First-principles data

When HfZr4V2N7 (space group Cm) is calculated with GGA-PBEsol, the shortest Hf–neighbor distance in the first coordination shell is 2.171 angstrom and the largest Hf–ligand distance in the first coordination shell is 2.324 angstrom. When O4PaY (space group I41/amd) is calculated with r2SCAN+D3(BJ), the εs is 22. When ordered Ta0.375Nb0.625P (space group P3m1) is calculated with GGA-PBEsol, the density of states N(E) averaged over approximately EF ± 0.4 eV is 0.260 states/eV per atom. When Ag5NiSn2 (space group Pmm2) (+1.6% uniaxial strain along [001]) is calculated with RPBE, the density of states N(E) averaged over approximately EF ± 0.2 eV is 0.390 states/eV per atom, the strain energy per atom is 0.936 meV/atom and the uniaxial normal stress (compression negative) is 0.811 GPa. When NbS2 (space group R-3m) is calculated with PBE+D3(BJ) (remark: without LO-TO splitting), the ω_max(Γ) is 403 1/cm. Measurements on NbS2 (3-layer polytype, R3m) find a highest zone-centre phonon of 450 cm⁻¹ (Raman spectroscopy). When a sheet of ordered W0.5Mo0.5S2 (biaxial strain ε∥ = -1%) is calculated with PET-OMat-S (machine-learned potential), the frequency of the lowest Γ-point optical mode (negative values denote imaginary frequencies) is 145.6 1/cm. When B3InN4 (space group Pmm2) is calculated with LDA, the density of states N(E) averaged over approximately EF ± 0.2 eV is 0.118 states/eV per atom. We ran GGA-PBE on L12 Fe3Ni (space group Pm-3m) (under 3 GPa pressure) and found that its V/N is 11 A^3/atom. We ran r²SCAN on HgPb2S2Te (space group P3m1) and found that its arithmetic mean of the Voigt and Reuss shear moduli is 7.62 GPa, its Hill Young's modulus EH is 20.92 GPa, its second-order elastic constant C11 is 62.85 GPa, its second-order elastic constant C12 is 51.16 GPa, its second-order elastic constant C13 is 7.90 GPa and its second-order elastic constant C33 is 28.84 GPa. When Si2TiW (space group Pmc21) is calculated with SevenNet-0 (machine-learned potential), the compression modulus is 197 GPa. When Ga7N2P5 (space group R3m) is calculated with GGA-PBEsol, the V/N is 17 A^3/atom. When CoGeRuSi (space group Pmm2) (at the lattice parameters of CoNiGeSi) is calculated with LAK, the density of states N(E) averaged over approximately EF ± 0.2 eV is 0.602 states/eV per atom, the Fermi-surface average of vF is 2.869 10⁵ m/s, the spin polarisation near the Fermi level is -42.56 % and the largest atomic spin magnetic moment is 1.201 μB.